Simulation summary

fluorite-type LaH2 by GGA-PBEsol => DOS near EF (about ±0.2 eV) 0.319 states/eV per atom, average Fermi velocity 5.061 10⁵ m/s, G_VRH 32.75 GPa, Hill-averaged Young's modulus 84.41 GPa, c11 91.67 GPa, c12 54.03 GPa
tetragonal ZrH2 by WC => DOS near EF (about ±0.2 eV) 0.194 states/eV per atom, average Fermi velocity 4.545 10⁵ m/s, direction-averaged ωp 3.733 eV, intraband plasma energy for polarisation parallel to the basal plane 3.644 eV, ħω_p,c 3.905 eV, direction-averaged ρλ 19.36 10⁻¹⁶ Ω m²
Ga2Cu (space group P-3m1), lattice parameters set to Al2Cu values by GGA-PBEsol => DOS near EF (about ±0.2 eV) 0.281 states/eV per atom, average Fermi velocity 10.49 10⁵ m/s
Mo3NbN4 (space group P4/mmm) by r²SCAN+D3(BJ)-ATM => DOS near EF (about ±0.2 eV) 0.673 states/eV per atom
A15 Mo3Al (space group Pm-3n), at 6 GPa by r²SCAN => DOS near EF (about ±0.2 eV) 0.407 states/eV per atom
Ag3Sn (space group Pm-3m) by RPBE (remark: doubtful) => DOS near EF (about ±0.2 eV) 0.305 states/eV per atom
NiGa2 (space group P-3m1), lattice parameters set to NiAl2 values by r²SCAN => DOS near EF (about ±0.2 eV) 0.380 states/eV per atom
TiAg (space group P4/nmm) by GGA-PBEsol => DOS near EF (about ±0.2 eV) 0.560 states/eV per atom, average Fermi velocity 4.139 10⁵ m/s, direction-averaged ωp 4.026 eV, intraband plasma energy for polarisation parallel to the basal plane 4.337 eV, ħω_p,c 3.318 eV, direction-averaged ρλ 13.07 10⁻¹⁶ Ω m²
α-Al by r²SCAN => DOS near EF (about ±0.2 eV) 0.367 states/eV per atom, average Fermi velocity 14.91 10⁵ m/s, direction-averaged ωp 12.33 eV, direction-averaged ρλ 5.406 10⁻¹⁶ Ω m²; vs lab value: plasma energy = 14.98 eV, product of resistivity and mean free path = 7.6 10⁻¹⁶ Ω m² (single crystal, by Fuchs' model, residual resistivity against thickness)
NiAs-type IrSn, +1.6% (0001) biaxial strain by optB88-vdW => DOS near EF (about ±0.2 eV) 0.576 states/eV per atom, average Fermi velocity 5.687 10⁵ m/s, strain energy Es 6.457 meV atom⁻¹, average in-plane normal stress (+ tensile, − compressive) 2.722 GPa
rock-salt ScAs (space group Fm-3m) by PW91 => DOS near EF (about ±0.2 eV) 0.134 states/eV per atom
RuMo3N4 (space group P-6m2), lattice parameters set to TaMo3N4 values by RPBE => DOS near EF (about ±0.2 eV) 0.530 states/eV per atom
Heusler ZrNi2In (space group Fm-3m) by LDA => DOS near EF (about ±0.2 eV) 0.780 states/eV per atom, average Fermi velocity 3.342 10⁵ m/s
L21 LuCu2In, lattice parameters set to ZrCu2In values by LDA => DOS near EF (about ±0.2 eV) 0.302 states/eV per atom, average Fermi velocity 7.296 10⁵ m/s
ZrTe (space group P-6m2) by r²SCAN+SOC (remark: doubtful) => DOS near EF (about ±0.2 eV) 0.144 states/eV per atom
TiOs (space group Pm-3m), on the lattice of HfOs by GGA-PBEsol => DOS near EF (about ±0.2 eV) 0.224 states/eV per atom, G_VRH 87.07 GPa, Hill-averaged Young's modulus 212.0 GPa, c11 280.7 GPa, c12 47.28 GPa, c44 71.46 GPa